- Co2Si (Pnma): HSE06+D3 unit cell dimension a 4.772 Å, b-axis length 3.748 Å, c 6.976 Å [measured: a = 4.906, b = 3.729, c = 7.09 Å (powder, Guinier X-ray diffraction, on the paper's own axes)]
- B2 ScAl: vdW-DF-cx unit cell dimension a 3.354 Å [measured: a = 3.45 Å (CsCl type, 298 K)]
- pyrochlore Y2Ti2O7 (Fd-3m): vdW-DF3-opt2 unit cell dimension a 10.093 Å [measured: a = 10.095 Å (pyrochlore, X-ray diffraction)]
- Ruddlesden-Popper Ba3Zr2S7 (P42/mnm, tetragonal): LAK unit cell dimension a 7.194 Å, c 25.670 Å [measured: a = 7.071, c = 25.418 Å (n=2 Ruddlesden-Popper, tetragonal, single crystal, 100 K, single-crystal X-ray diffraction)]
- rock-salt BaS: r2SCAN0 unit cell dimension a 6.410 Å [measured: a = 6.363 Å (cubic)]
- Ba2ZnSi2O7 (C2/c, monoclinic): GGA-PBE unit cell dimension a 8.524 Å, b-axis length 10.829 Å, c 8.538 Å, lattice parameter β 111.00 °
- CoP (Pnma): LDA unit cell dimension a 4.963 Å, b-axis length 3.213 Å, c 5.426 Å [measured: a = 5.076, b = 3.281, c = 5.599 Å (diffraction, on the paper's own axes)]
- corundum-type Mg4Ta2O9 (P-3c1): rev-vdW-DF2 unit cell dimension a 5.181 Å, c 14.086 Å [measured: a = 5.165, c = 14.046 Å (diffraction)]